[HSE06@PBE] GaAlO3, (0001) film, about 9 Å thick: computed minimum direct band gap = 5.237 eV
[non-SCC DFTB (tight binding)] α-quartz SiO2: atomic volume = 12.3 Å^3/atom; vs experiment: volume = 13.03 Å³/atom (diffraction)
[DFT (PBE)] HfZrP2Cl2 (space group Pm), nanosheet, 2 monolayers: computed electronic band gap = 1.26 eV
[WC] In3NPSb (space group P3m1), (11-20) surface plane, 4.0-Å-thick slab: electron affinity = 3.52 eV